Simulation summary

Ca₂ScSe₃ in Immm; PET-OMAD-S (machine-learned potential); formation energy: -1.88 eV/atom
Sn₃TeSeI₂ in Cm; r2SCAN meta-GGA; directionally averaged hole effective mass (harmonic mean): 0.323 m_e; maximum zone-centre vibrational frequency of the computational cell: 160.1 cm^-1; mixing energy relative to Sn₃Se₂I₂ and Sn₃Te₂I₂ in the C2/m structure: 3.883 meV/atom
RbSnAs in P3m1; PET-MAD-S 1.6 (machine-learned potential); formation energy: -0.48 eV/atom
Ba₂H₂AtCl in P4mm; r2SCAN meta-GGA (remark: doubtful: the cell and its end members may not have kept one structure); mixing energy relative to BaHAt and BaHCl in the P4/nmm structure: 26.48 meV/atom
MgHg2ZnSe4 in R3m, on the lattice of MgHg2ZnS4; DFT (PBEsol); softest optical mode frequency at q = 0 (negative if unstable): -28.23 cm^-1
PtAl₄ in I4/mmm; PET-OMAD-S (machine-learned potential); V/N: 15.4 Å³ per atom
InGa₃Al₂Sb₆ in P3m1; r2SCAN+D4 (remark: doubtful: it includes the strain energy of another functional's geometry); formation energy: -0.19 eV/atom
W4Se5STe2 in Cm; rVV10; GH: 31.96 GPa; polycrystalline Young's modulus (Hill): 78.39 GPa; maximum zone-centre vibrational frequency of the computational cell: 363.9 cm^-1; mixing energy relative to W₂S₃Te and W₂Se₃Te in the Imm2 structure: 4.641 meV/atom; Hill-averaged Poisson ratio: 0.227
Mo₂Ge in P-3m1; vdW-DF2; DOS within ~0.2 eV of EF: 0.884 states/eV per atom; average Fermi velocity: 5.097 10⁵ m/s
Ir₂Cu₅ in C2/m; r2SCAN meta-GGA; DOS within ~0.2 eV of EF: 0.834 states/eV per atom
TaGa in Cmcm; PET-OMAD-S (machine-learned potential); softest optical mode frequency at q = 0 (negative if unstable): 75.46 cm^-1
NiWP₂ in P6₃/mmc; r2SCAN meta-GGA; DOS within ~0.2 eV of EF: 0.237 states/eV per atom
SiAsS in P-1, +2.4% uniaxial strain along [100]; PET-MAD-S 1.6+D3(BJ) (machine-learned potential); total energy per atom referenced to zero strain: 1.204 meV/atom; uniaxial normal stress (compression negative): 0.723 GPa
Rb4RuO4 in C2/m, +3.38% shear strain between [100] and [010]; HSE06 hybrid DFT; theoretical energy band gap: 1.96 eV
Ba₂LaZrO₆ in C2/m, at 4 GPa; PET-MAD-S 1.6 (machine-learned potential) (remark: without LO-TO splitting); highest optical phonon frequency at Γ: 671 cm^-1
rutile tin dioxide in P4₂/mnm, +2.4% biaxial strain in the (110) plane; PBEsol+D3; V/N: 12.5 Å³ per atom; vs experimental value: unstrained SnO2 (P42/mnm): volume = 11.92 Å³/atom (diffraction)
Pb₂AlTaO₆ in Fm-3m, at 3 GPa; SevenNet-0 (machine-learned potential) (remark: without LO-TO splitting); highest optical phonon frequency at Γ: 834 cm^-1
barium aluminum tantalate in Fm-3m; HSEsol+SOC; theoretical direct band gap: 5.073 eV
Pb₂HfTiO₆ in Imm2; HISS+SOC (remark: without LO-TO splitting); highest optical phonon frequency at Γ: 840 cm^-1
Zn₂NH in R-3m; vdW-DF3-opt1; V/N: 9.9 Å³ per atom
IrAgCu₂ in P4/mmm, at 10 GPa; DFT (PBEsol) (remark: without LO-TO splitting); highest optical phonon frequency at Γ: 258 cm^-1
Zr₂Ir₃Cd₂ in R-3m, -1.2% uniaxial strain along [1-100]; r2SCAN meta-GGA; softest optical mode frequency at q = 0 (negative if unstable): 71.62 cm^-1
ZrTi₂CuCd₂ in I4/mmm; HSE06 hybrid DFT; V/N: 18.5 Å³ per atom
InGa3P4 in P-43m, on the lattice of InGa3As4; SG4; softest optical mode frequency at q = 0 (negative if unstable): 83.81 cm^-1